{"formula": "Na2S2O3", "sg": "Cm", "xc": "r2SCAN+rVV10", "volume [Å³ per atom]": 18.3, "experiment": "Na2S2O3 (P21/c): volume = 15.81 Å³/atom (diffraction)"}